Computed values

orthorhombic TaVTi2O8 (space group Immm, no. 71) | DFT (PBEsol) | theoretical Eg 0.00 eV
orthorhombic InGa2Sb3 (space group Imm2, no. 44), (100) slab, 4.4 Å slab | hybrid DFT (HSE06) | valence band maximum below the vacuum level 5.20 eV
monoclinic ordered SnS1.25Te0.75 (space group Cm, no. 8), neutral vacant S site (site 2 of 4), 24-atom cell, chemical potentials of the pure elements | DFT (PBE) | formation enthalpy 0.89 eV
tetragonal MnFePdNi (space group P4mm, no. 99) | PW91 | net magnetic moment μ 1.90 μB/atom
tetragonal Ba4In2S5Te2 (space group P4/mbm, no. 127), neutral vacant In site, 26 atoms/cell | DFT-LDA (remark: doubtful) | net spin magnetization integrated over the cell 0.480 Bohr magnetons | highest spin moment of any atom 0.206 Bohr magnetons
orthorhombic ordered Sn0.5Ge0.5 (space group Imm2, no. 44), (010) slab, 13.1 Å slab, dangling bonds saturated with H | DFT (PBE) | nucleus-to-nucleus film thickness excluding hydrogen atoms 10.98 Å | smallest separation between two non-hydrogen atoms 2.482 Å
orthorhombic CaZn3Cu2 (space group Cmmm, no. 65) | DFT (PBE) (remark: doubtful: it includes the strain energy of another functional's geometry) | ΔE_mix vs. P6/mmm CaCu5 and P6/mmm CaZn5 -30.55 meV/atom
wurtzite mercury telluride, (10-10) slab, 8.0 Å slab | DFT (r2SCAN) | valence band maximum below the vacuum level 5.11 eV [measured: HgTe (F-43m): ionisation energy = 5.5 eV (photoelectric threshold)]
rhombohedral ScAl2InO6 (space group R3, no. 146) | DFT (PBEsol) | E_form -2.82 eV atom⁻¹
orthorhombic titanium dioxide (space group Pnma, no. 62) | DFT (PBEsol) | theoretical minimum direct energy gap 3.280 eV [measured: TiO2 (anatase, I41/amd): smallest direct gap = 3.98 eV (experiment quoted from earlier work)]
trigonal TiMoC (space group P3m1, no. 156) | SCAN | DOS near EF (about ±0.4 eV) 0.520 states/eV per atom
MgHgS2 (space group R3m) | DFT (PBEsol) | frequency of the highest optical mode at Γ in the computed cell 333.7 1/cm
La3YSc4O12 (space group Pm) | SevenNet-0 (machine-learned potential) | ΔE_mix vs. Pnma LaScO3 and Pnma YScO3 5.625 meV/atom
Y2ScAlN4 (space group R3m), Ti substituting for Y (site 4 of 4), 25% Ti | DFT (PBE) | lattice parameter a 3.204 Å | c-axis lattice parameter 62.74 Å | average bond length at the dopant site (6 nearest neighbors) 2.188 Å | relative variation of the volume per atom -5.970 %
tetragonal germanium disulfide (space group P42/nmc, no. 137) | PBE+D3(BJ) | theoretical largest energy gap near the Fermi level 1.042 eV | theoretical energy gap between occupied and unoccupied states 1.042 eV [measured: GeS2 (amorphous): optical gap = 3.07 eV (298 K, Tauc gap)]
cubic FeIrAl2 (space group Fm-3m, no. 225), (110) slab, 8.3 Å slab | PET-OMat-S (machine-learned potential) | γ_surf 1.92 J m⁻²